DFT results

| Compound | Space group | Case | Functional | Computed band gap [eV] | measured |
|---|---|---|---|---|---|
| cubic HgTe | F-43m | +2% axial strain in the [111] direction | r²SCAN+rVV10 | 0.00 | unstrained HgTe (F-43m): band gap = 0 eV (a semimetal, at an unstated temperature) |